SrMg3SiN4 (space group I41/a), on the r2SCAN structure; B3LYP; calculated Eg^dir 4.67 eV
C15 TaCo2; r²SCAN; volume 12.8 Å3/atom; vs measured: volume = 12.59 Å³/atom (diffraction)
Ba2GdInTe5 (space group Cmc21); LAK; cell parameter a 4.648 Å; unit-cell parameter b 20.946 Å; c-axis length 14.602 Å; vs measured: a = 4.501 Å (153 K, X-ray diffraction, on the paper's own axes)
RbClO3 (space group R3m); LAK; volume 16.7 Å3/atom; vs measured: volume = 17.51 Å³/atom (diffraction)
LaB6 (lanthanum boride) (space group Pm-3m); vdW-DF3-opt2; C33 480 GPa; C44 92.1 GPa; C66 92.1 GPa; vs measured: C44 = 90.1 GPa (single crystal, 300 K, sound velocity)
hcp Dy (space group P63/mmc); r²SCAN+D3 (remark: 4f moments left out); net magnetic moment μ 0.59 μB per atom; vs measured: saturation moment per atom = 10.4 μB (hexagonal)
rock-salt UO; rev-vdW-DF2; net magnetic moment μ 0.95 μB per atom
CaV2O6 (calcium vanadium oxide) (space group C2/m); B3LYP (remark: it relaxed far from the starting structure); low-frequency dielectric constant 10.4; vs measured: static permittivity = 10.2 (powder, microwave dielectric measurement)
β-AgI; r²SCANh; calculated Eg^dir 2.51 eV; vs measured: band gap = 2.8 eV (wurtzite, 300 K)
CaTe2O5 (space group P2_1/c); BLYP; enthalpy of formation -1.66 eV per atom
L21 Ni2HfGa; r²SCAN0; cell parameter a 6.003 Å; vs measured: a = 6.045 Å (diffraction)
Gd-Pd compound GdPd3 (space group Pm-3m); HSEsol; cell parameter a 4.072 Å; vs measured: a = 4.085 Å (304 K, X-ray diffraction)